Simulation summary

Calculations on indium(III) telluride in Pmmn with r²SCAN+rVV10 yield an electron effective mass for density of states calculations of 0.26 mₑ, a minimum directional electron effective mass of 0.16 mₑ, a largest principal value of the conduction-band effective mass tensor of 0.48 mₑ, an interband spacing to the next-higher band at the electron band edge of 0.35 eV, a hole DOS mass of 1.14 mₑ and a minimum eigenvalue of the hole effective-mass tensor of 0.24 mₑ. In the lab, In2Te3 (α, F-43m) shows a hole mass of 1.23 m_e. In the lab, In2Te3 (α, cubic, F-43m) shows an electron mass of 0.7 m_e.
With r²SCAN, we obtain for BaAg₂MgV₂O₈ in P3̄ an electron effective mass for density of states calculations of 13.40 mₑ, a minimum directional electron effective mass of 8.22 mₑ, a largest principal value of the conduction-band effective mass tensor of 10.01 mₑ, an interband spacing to the next-higher band at the electron band edge of 0.08 eV, a hole DOS mass of 14.17 mₑ and a minimum eigenvalue of the hole effective-mass tensor of 2.08 mₑ.
Calculations on Tl₂PbMo₂O₈ in R3̄m with r²SCAN yield an electron effective mass for density of states calculations of 5.74 mₑ, a minimum directional electron effective mass of 1.32 mₑ, a largest principal value of the conduction-band effective mass tensor of 34.47 mₑ, an interband spacing to the next-higher band at the electron band edge of 0.00 eV, a hole DOS mass of 5.83 mₑ and a minimum eigenvalue of the hole effective-mass tensor of 1.85 mₑ.
With r²SCAN+rVV10, we obtain for CaLu₂Po₄ in Imma an electron effective mass for density of states calculations of 0.51 mₑ, a minimum directional electron effective mass of 0.22 mₑ, a largest principal value of the conduction-band effective mass tensor of 2.48 mₑ, an interband spacing to the next-higher band at the electron band edge of 0.12 eV, a hole DOS mass of 0.61 mₑ and a minimum eigenvalue of the hole effective-mass tensor of 0.38 mₑ.
With r²SCAN+rVV10, we obtain for CdI2-type manganese iodide an electron effective mass for density of states calculations of 4.57 mₑ, a minimum directional electron effective mass of 1.72 mₑ, a largest principal value of the conduction-band effective mass tensor of 18.87 mₑ, an interband spacing to the next-higher band at the electron band edge of 0.04 eV, a hole DOS mass of 5.14 mₑ and a minimum eigenvalue of the hole effective-mass tensor of 1.61 mₑ.
With r²SCAN, we obtain for CsPb₂Ta₃O₁₀ in P4/mmm an electron effective mass for density of states calculations of 0.89 mₑ, a minimum directional electron effective mass of 0.31 mₑ, an interband spacing to the next-higher band at the electron band edge of 0.23 eV, a hole DOS mass of 1.79 mₑ, a minimum eigenvalue of the hole effective-mass tensor of 0.53 mₑ and a splitting between the top two valence bands at the VBM of 0.17 eV.
Calculations on K₂P₃ in Fmmm with r²SCAN yield an electron effective mass for density of states calculations of 0.812 mₑ, a minimum directional electron effective mass of 0.32 mₑ, a largest principal value of the conduction-band effective mass tensor of 1.43 mₑ, an interband spacing to the next-higher band at the electron band edge of 0.41 eV, a hole DOS mass of 0.906 mₑ and a minimum eigenvalue of the hole effective-mass tensor of 0.521 mₑ.
Calculations on chromium germanium telluride in R3̄ with r²SCAN+rVV10 yield an electron effective mass for density of states calculations of 0.94 mₑ, a minimum directional electron effective mass of 0.35 mₑ, a largest principal value of the conduction-band effective mass tensor of 0.79 mₑ, an interband spacing to the next-higher band at the electron band edge of 0.77 eV, a hole DOS mass of 1.82 mₑ and a minimum eigenvalue of the hole effective-mass tensor of 0.44 mₑ.
Calculations on LiGaO2 in I-42d with r²SCAN yield an electron effective mass for density of states calculations of 0.414 mₑ, a minimum directional electron effective mass of 0.394 mₑ, a largest principal value of the conduction-band effective mass tensor of 0.435 mₑ, an interband spacing to the next-higher band at the electron band edge of 3.10 eV, a hole DOS mass of 6.629 mₑ and a minimum eigenvalue of the hole effective-mass tensor of 2.051 mₑ.
Calculations on PtGeTe in P213 with r²SCAN+D4 yield an electron effective mass for density of states calculations of 2.74 mₑ, a smallest vertical gap to the next band up among states near the conduction band edge of 0.00 eV, a minimum directional electron effective mass of 0.97 mₑ, a largest principal value of the conduction-band effective mass tensor of 0.97 mₑ, an interband spacing to the next-higher band at the electron band edge of 0.02 eV and a hole DOS mass of 1.33 mₑ.
Calculations on thallium(I) orthovanadate in Imm2 with r²SCAN+rVV10 yield an electron effective mass for density of states calculations of 1.85 mₑ, a minimum directional electron effective mass of 0.55 mₑ, a largest principal value of the conduction-band effective mass tensor of 4.83 mₑ, an interband spacing to the next-higher band at the electron band edge of 0.86 eV, a hole DOS mass of 1.51 mₑ and a minimum eigenvalue of the hole effective-mass tensor of 0.54 mₑ.
With r²SCAN, we obtain for hexagonal zinc sulphide an electron effective mass for density of states calculations of 0.198 mₑ, a minimum directional electron effective mass of 0.186 mₑ, a largest principal value of the conduction-band effective mass tensor of 0.213 mₑ, an interband spacing to the next-higher band at the electron band edge of 0.86 eV, a hole DOS mass of 1.786 mₑ and a minimum eigenvalue of the hole effective-mass tensor of 1.011 mₑ. Experimentally, it has an electron mass of 0.28 m_e (experimental value quoted from Madelung's 1992 compilation) and a hole mass of 1.4 m_e (along c, top).
Calculations on zinc phosphorus trisulfide in C2/m with r²SCAN+rVV10 yield an electron effective mass for density of states calculations of 0.37 mₑ, a minimum directional electron effective mass of 0.26 mₑ, a largest principal value of the conduction-band effective mass tensor of 0.86 mₑ, an interband spacing to the next-higher band at the electron band edge of 1.25 eV, a hole DOS mass of 1.69 mₑ and a minimum eigenvalue of the hole effective-mass tensor of 0.52 mₑ.
With r²SCAN+rVV10, we obtain for chromium sulfide bromide in P4₂/mmc an electron effective mass for density of states calculations of 0.36 mₑ, a minimum directional electron effective mass of 0.09 mₑ, a largest principal value of the conduction-band effective mass tensor of 1.86 mₑ, an interband spacing to the next-higher band at the electron band edge of 0.30 eV, a hole DOS mass of 1.18 mₑ and a minimum eigenvalue of the hole effective-mass tensor of 0.37 mₑ.
With r²SCAN, we obtain for TeSe₂ in C2 an electron effective mass for density of states calculations of 0.38 mₑ, a minimum directional electron effective mass of 0.14 mₑ, a largest principal value of the conduction-band effective mass tensor of 0.38 mₑ, an interband spacing to the next-higher band at the electron band edge of 1.63 eV, a hole DOS mass of 3.08 mₑ and a minimum eigenvalue of the hole effective-mass tensor of 0.22 mₑ.
Calculations on thallium metavanadate in Pbcm with r²SCAN+rVV10 yield an electron effective mass for density of states calculations of 10.09 mₑ, a minimum directional electron effective mass of 3.37 mₑ, a largest principal value of the conduction-band effective mass tensor of 25.5 mₑ, an interband spacing to the next-higher band at the electron band edge of 0.26 eV, a hole DOS mass of 5.91 mₑ and a minimum eigenvalue of the hole effective-mass tensor of 1.02 mₑ.
Calculations on germanium telluride in Pnma with r²SCAN+rVV10 yield an electron effective mass for density of states calculations of 0.79 mₑ, a minimum directional electron effective mass of 0.09 mₑ, a largest principal value of the conduction-band effective mass tensor of 1.98 mₑ, an interband spacing to the next-higher band at the electron band edge of 1.99 eV, a hole DOS mass of 0.52 mₑ and a minimum eigenvalue of the hole effective-mass tensor of 0.17 mₑ. When GeTe (R3m) is measured, the hole mass is 0.3 m_e (2e+20 carriers per cm³, density-of-states).
Calculations on TlInS2 in R-3m with r²SCAN yield an electron effective mass for density of states calculations of 0.60 mₑ, a minimum directional electron effective mass of 0.20 mₑ, a largest principal value of the conduction-band effective mass tensor of 0.33 mₑ, an interband spacing to the next-higher band at the electron band edge of 1.53 eV, a hole DOS mass of 0.95 mₑ and a minimum eigenvalue of the hole effective-mass tensor of 0.15 mₑ.
Calculations on alpha-bismuth monobromide with r²SCAN+rVV10 yield an electron effective mass for density of states calculations of 0.32 mₑ, a minimum directional electron effective mass of 0.13 mₑ, a largest principal value of the conduction-band effective mass tensor of 1.27 mₑ, an interband spacing to the next-higher band at the electron band edge of 0.06 eV, a hole DOS mass of 0.68 mₑ and a minimum eigenvalue of the hole effective-mass tensor of 0.32 mₑ.
Calculations on barium oxide in F4̄3m with r²SCAN yield an electron effective mass for density of states calculations of 0.42 mₑ, a minimum directional electron effective mass of 0.42 mₑ, a largest principal value of the conduction-band effective mass tensor of 0.42 mₑ, an interband spacing to the next-higher band at the electron band edge of 4.78 eV, a hole DOS mass of 8.33 mₑ and a minimum eigenvalue of the hole effective-mass tensor of 2.37 mₑ. When BaO (phase not stated) is measured, the electron mass is 0.86 m_e (500 to 700 K, polaron, Hall mobility).
With r²SCAN+rVV10, we obtain for chalcopyrite CuBS₂ an electron effective mass for density of states calculations of 0.47 mₑ, a minimum directional electron effective mass of 0.37 mₑ, a largest principal value of the conduction-band effective mass tensor of 0.77 mₑ, an interband spacing to the next-higher band at the electron band edge of 1.22 eV, a hole DOS mass of 0.91 mₑ and a minimum eigenvalue of the hole effective-mass tensor of 0.87 mₑ.
Calculations on LuI₂Br in C2 with r²SCAN+rVV10 yield an electron effective mass for density of states calculations of 0.90 mₑ, a minimum directional electron effective mass of 0.56 mₑ, a largest principal value of the conduction-band effective mass tensor of 2.08 mₑ, an interband spacing to the next-higher band at the electron band edge of 0.59 eV, a hole DOS mass of 1.62 mₑ and a minimum eigenvalue of the hole effective-mass tensor of 0.61 mₑ.
With r²SCAN, we obtain for BiHgO₂I in P4mm an electron effective mass for density of states calculations of 0.64 mₑ, a minimum directional electron effective mass of 0.33 mₑ, a largest principal value of the conduction-band effective mass tensor of 2.87 mₑ, an interband spacing to the next-higher band at the electron band edge of 1.63 eV, a hole DOS mass of 4.31 mₑ and a minimum eigenvalue of the hole effective-mass tensor of 0.94 mₑ.
Calculations on NaSbSe₂ in C2/c with r²SCAN yield an electron effective mass for density of states calculations of 1.27 mₑ, a minimum directional electron effective mass of 0.20 mₑ, a largest principal value of the conduction-band effective mass tensor of 4.70 mₑ, an interband spacing to the next-higher band at the electron band edge of 0.14 eV, a hole DOS mass of 0.40 mₑ and a minimum eigenvalue of the hole effective-mass tensor of 0.26 mₑ.
With r²SCAN+rVV10, we obtain for thallium(I) fluoride in P4/nmm an electron effective mass for density of states calculations of 1.03 mₑ, a minimum directional electron effective mass of 0.31 mₑ, a largest principal value of the conduction-band effective mass tensor of 0.51 mₑ, an interband spacing to the next-higher band at the electron band edge of 0.94 eV, a hole DOS mass of 6.84 mₑ and a minimum eigenvalue of the hole effective-mass tensor of 1.63 mₑ.
With r²SCAN+rVV10, we obtain for orthorhombic distrontium germanide an electron effective mass for density of states calculations of 0.345 mₑ, a minimum directional electron effective mass of 0.14 mₑ, a largest principal value of the conduction-band effective mass tensor of 0.623 mₑ, an interband spacing to the next-higher band at the electron band edge of 0.37 eV, a hole DOS mass of 1.748 mₑ and a minimum eigenvalue of the hole effective-mass tensor of 0.419 mₑ.
Calculations on LuHgSeBr in Cmcm with r²SCAN+D4 yield an electron effective mass for density of states calculations of 1.61 mₑ, a smallest vertical gap to the next band up among states near the conduction band edge of 0.00 eV, a minimum directional electron effective mass of 0.46 mₑ, a largest principal value of the conduction-band effective mass tensor of 33.24 mₑ, an interband spacing to the next-higher band at the electron band edge of 0.17 eV and a hole DOS mass of 1.48 mₑ.
Calculations on Na₂CuP in Cmcm with r²SCAN yield an electron effective mass for density of states calculations of 0.441 mₑ, a minimum directional electron effective mass of 0.116 mₑ, a largest principal value of the conduction-band effective mass tensor of 1.004 mₑ, an interband spacing to the next-higher band at the electron band edge of 0.21 eV, a hole DOS mass of 0.935 mₑ and a minimum eigenvalue of the hole effective-mass tensor of 0.47 mₑ.
With r²SCAN+D4, we obtain for LuCuS₂ in Pnma an electron effective mass for density of states calculations of 1.60 mₑ, a smallest vertical gap to the next band up among states near the conduction band edge of 0.00 eV, a minimum directional electron effective mass of 0.29 mₑ, a largest principal value of the conduction-band effective mass tensor of 2.19 mₑ, an interband spacing to the next-higher band at the electron band edge of 0.25 eV and a hole DOS mass of 1.05 mₑ.
With r²SCAN+rVV10, we obtain for alpha-gallium germanium telluride an electron effective mass for density of states calculations of 0.10 mₑ, a minimum directional electron effective mass of 0.07 mₑ, a largest principal value of the conduction-band effective mass tensor of 0.31 mₑ, an interband spacing to the next-higher band at the electron band edge of 0.60 eV, a hole DOS mass of 0.36 mₑ and a minimum eigenvalue of the hole effective-mass tensor of 0.09 mₑ.
Calculations on BaGa₂Te₄ in I4̄ with r²SCAN+rVV10 yield an electron effective mass for density of states calculations of 1.44 mₑ, a minimum directional electron effective mass of 0.78 mₑ, a largest principal value of the conduction-band effective mass tensor of 1.81 mₑ, an interband spacing to the next-higher band at the electron band edge of 0.16 eV, a hole DOS mass of 2.01 mₑ and a minimum eigenvalue of the hole effective-mass tensor of 0.74 mₑ.
With r²SCAN+rVV10, we obtain for Sr₂GaNbO₆ in R3̄ an electron effective mass for density of states calculations of 5.54 mₑ, a minimum directional electron effective mass of 1.89 mₑ, a largest principal value of the conduction-band effective mass tensor of 2.14 mₑ, an interband spacing to the next-higher band at the electron band edge of 0.02 eV, a hole DOS mass of 9.65 mₑ and a minimum eigenvalue of the hole effective-mass tensor of 2.05 mₑ.